DFT results

DFT (r2SCAN) predicts that ordered In0.6Ga0.2Al0.2P (R3m) (remark: without LO-TO splitting) has a maximum zone-center phonon frequency (no LO-TO splitting) of 445 cm-1.

DFT-PBEsol gives SiSn (Iba2) (remark: without LO-TO splitting) a maximum zone-center phonon frequency (no LO-TO splitting) of 412 cm-1.

DFT-PBEsol predicts that cubic BaF2 (Fm-3m) (initial structure: fluorite) (remark: without LO-TO splitting) has a maximum zone-center phonon frequency (no LO-TO splitting) of 241 cm-1. When BaF2 (Fm-3m) is measured, the highest zone-centre phonon is 240.9 cm⁻¹ (fluorite, single crystal, 300 K, Raman spectroscopy).

Tersoff (force field) gives SiGe (Fmmm) (remark: doubtful: it relaxed to a cell whose proportions differ from the given one's by over 8%; without LO-TO splitting) a maximum zone-center phonon frequency (no LO-TO splitting) of 526 cm-1. Measurements on Si0.5Ge0.5 (diamond-type random alloy, Fd-3m) find a highest zone-centre phonon of 490 cm⁻¹ (film, 300 K, Raman scattering).

DFT (r2SCAN) gives MgTe (P42/mnm) (remark: without LO-TO splitting) a maximum zone-center phonon frequency (no LO-TO splitting) of 277 cm-1.

DFT (r2SCAN) predicts that hexagonal LiO (P63/mmc) (+2% biaxial strain in the (11-20) plane, other dimensions held) (remark: without LO-TO splitting) has a maximum zone-center phonon frequency (no LO-TO splitting) of 823 cm-1. In the lab, unstrained LiO (P63/mmc) shows a highest zone-centre phonon of 790 cm⁻¹ (powder, Raman).

EAM (force field) predicts that Cu3Ni2 (C2/m) (remark: without LO-TO splitting) has a maximum zone-center phonon frequency (no LO-TO splitting) of 267 cm-1.

PET-OMat-S (machine-learned potential) predicts that IrAlLi2O4 (P2/m) (remark: without LO-TO splitting) has a maximum zone-center phonon frequency (no LO-TO splitting) of 598 cm-1.

DFT (r2SCAN) gives tetragonal BaO2 (I4/mmm) (ε_[110] = -1.5%, uniaxial) (remark: without LO-TO splitting) a maximum zone-center phonon frequency (no LO-TO splitting) of 909 cm-1. In experiments on unstrained BaO2 (I4/mmm), the highest zone-centre phonon is 843 cm⁻¹ (powder, Raman).

PET-OMAD-S (machine-learned potential) predicts that Heusler Pd2LiGe (remark: without LO-TO splitting) has a maximum zone-center phonon frequency (no LO-TO splitting) of 411 cm-1.

DFT-PBEsol predicts that Al3PAsSb (C2221) (pressurized to 3 GPa) (remark: without LO-TO splitting) has a maximum zone-center phonon frequency (no LO-TO splitting) of 440 cm-1.

DFT (r2SCAN) gives ordered CaSe0.25Te0.75 (Cmmm) (remark: without LO-TO splitting) a maximum zone-center phonon frequency (no LO-TO splitting) of 241 cm-1.

DFT-PBEsol predicts that AuPd4 (Immm) (biaxial ε∥ = +1.5%, (010) plane) (remark: without LO-TO splitting) has a maximum zone-center phonon frequency (no LO-TO splitting) of 209 cm-1.

DFT-PBEsol gives RbNaMgO2 (C2/c) (at 15 GPa) (remark: without LO-TO splitting) a maximum zone-center phonon frequency (no LO-TO splitting) of 708 cm-1.

DFT-PBEsol gives Ti2PtNiGe2 (R3m) (-1% uniaxial strain along [0001]) (remark: without LO-TO splitting) a maximum zone-center phonon frequency (no LO-TO splitting) of 299 cm-1.

PET-OMat-S (machine-learned potential) predicts that AuLa3S6 (P-1) (remark: without LO-TO splitting) has a maximum zone-center phonon frequency (no LO-TO splitting) of 328 cm-1.

DFT (r2SCAN) gives Cd2InTlF4Cl2 (I4mm) (pressurized to 4 GPa) (remark: without LO-TO splitting) a maximum zone-center phonon frequency (no LO-TO splitting) of 460 cm-1.

DFT (r2SCAN) predicts that coloradoite (HgTe) (ε_[111] = -1%, uniaxial) (remark: without LO-TO splitting) has a maximum zone-center phonon frequency (no LO-TO splitting) of 102 cm-1. When HgTe (zinc blende, F-43m) is measured, the highest zone-centre phonon is 116 cm⁻¹ (film, 1.5 K, resonant Raman scattering).

DFT (r2SCAN) predicts that TiZn2GeO6 (R3) (remark: without LO-TO splitting) has a maximum zone-center phonon frequency (no LO-TO splitting) of 768 cm-1.

hybrid DFT (HSE06) predicts that ZrGeO4 (I41md) (remark: without LO-TO splitting) has a maximum zone-center phonon frequency (no LO-TO splitting) of 837 cm-1. Measurements on ZrGeO4 (I41/a) find a highest zone-centre phonon of 802 cm⁻¹ (powder, Raman spectroscopy).

DFT-PBEsol predicts that ordered Ga0.75Al0.25P (R3m) (remark: without LO-TO splitting) has a maximum zone-center phonon frequency (no LO-TO splitting) of 446 cm-1.

hybrid DFT (HSE06) gives CaMg2BN3 (P63/mmc) (biaxial ε∥ = -1.5%, (0001) plane) (remark: without LO-TO splitting) a maximum zone-center phonon frequency (no LO-TO splitting) of 1837 cm-1.

PET-OMat-S (machine-learned potential) predicts that AlIn3NAs3 (Cm) (remark: without LO-TO splitting) has a maximum zone-center phonon frequency (no LO-TO splitting) of 584 cm-1.

DFT (r2SCAN) predicts that ordered GaP0.8Sb0.2 (I-4m2) (remark: without LO-TO splitting) has a maximum zone-center phonon frequency (no LO-TO splitting) of 374 cm-1.